When Ca3SeC3 (space group Cmmm) (+1.5% uniaxial strain along [010], other dimensions held) is calculated with rSCAN, the computed min. direct gap is 0.651 eV.

We ran HSE on PbCd3Se4 (space group Cm, no. 8) and found that its computed min. direct gap is 2.176 eV.

We ran DFT-LDA on 8H-SiC (space group P63mc) and found that its computed min. direct gap is 2.879 eV. When SiC (cubic, F-43m) is measured, the smallest direct gap is 6.0 eV (300 K).

We ran HSE on Bi4S3O4 (space group Amm2, no. 38) and found that its computed min. direct gap is 2.398 eV.

We ran HISS on In2AlAs3 (space group P3m1) and found that its computed min. direct gap is 1.325 eV.

When ordered Ga0.4Al0.6As (space group R3m, no. 160) is calculated with r²SCAN, the computed min. direct gap is 1.580 eV.

We ran PBEsol+D3(BJ) on ordered Ga0.5Al0.5N (space group Pmmn, no. 59) (+1.5% shear strain between [010] and [001]) and found that its computed min. direct gap is 2.284 eV.

When Al2B4N5As (space group R3, no. 146) is calculated with N12, the computed min. direct gap is 3.517 eV.

We ran r²SCAN on molybdenum dioxydibromide (MoO2Br2) (space group Cc, no. 9) and found that its computed min. direct gap is 1.542 eV.

When AlB7N8 (space group P3m1, no. 156) (-1% biaxial strain in the (0001) plane) is calculated with RS-DDH, the computed min. direct gap is 6.265 eV.

When ordered Sc0.5Al0.5N (space group P3m1, no. 156) (-1.6% biaxial strain in the (0001) plane) is calculated with RS-DDH, the computed min. direct gap is 4.377 eV.

When ordered Cd0.2Zn0.8Te (space group P3m1, no. 156) is calculated with r²SCAN, the computed min. direct gap is 1.400 eV.

We ran GGA-PBEsol on ordered CdS0.5Se0.5 (space group Pmc2_1, no. 26) and found that its computed min. direct gap is 0.765 eV.

When diarsenic triselenide (As2Se3) (space group P-3m1, no. 164) is calculated with rev-vdW-DF2, the computed min. direct gap is 0.400 eV. Experiment gives As2Se3 (phase not stated) a smallest direct gap of 2.2 eV (single crystal, optical absorption and photoconduction).

When ordered Sc0.75Ga0.25N (space group C2/m, no. 12) (on the lattice of Sc3InN4) is calculated with HSE, the computed min. direct gap is 2.333 eV.

When HgMg2ZnSeTe3 (space group Amm2) is calculated with HSE, the computed min. direct gap is 1.317 eV.

When Al3PBiSb (space group P3m1, no. 156) is calculated with PBE0, the computed min. direct gap is 1.117 eV.

We ran GW (G₀W₀@PBEsol) on InGa2AlSb4 (space group I-4, no. 82) and found that its computed min. direct gap is 0.844 eV.

We ran revTPSS on SrNiSeO6 (space group P312) and found that its computed min. direct gap is 1.304 eV.

We ran r²SCAN on dilithium peroxide (LiO) (space group P4_2/mnm, no. 136) (-0.8% uniaxial strain along [100]) and found that its computed min. direct gap is 4.245 eV. In the lab, unstrained LiO (P63/mmc) shows an optical gap of 3.0 eV (powder, 295 K, UV/Vis diffuse reflectance).

We ran HSE on Ca3SiO (space group Imma, no. 74) (+1% biaxial strain in the (001) plane) and found that its computed min. direct gap is 0.578 eV, its energy difference ΔE with respect to the unstrained lattice is 1.879 meV per atom and its average in-plane stress (tensile positive) is 1.421 GPa. When unstrained Ca3SiO (Imma) is measured, the band gap is 0.87 eV (powder, diffuse reflectance).

We ran HSE on Sn2CN4 (space group Aea2, no. 41) and found that its computed min. direct gap is 3.020 eV.

When R-diniobium pentoxide (+1.8% shear strain between [010] and [001]) is calculated with HSE, the computed min. direct gap is 4.426 eV. As measured, unstrained Nb2O5 (orthorhombic, Pbam) has a band gap of 3.5 eV.

We ran DD-PBE0 on PbSi5C6 (space group Pmm2, no. 25) and found that its computed min. direct gap is 1.474 eV.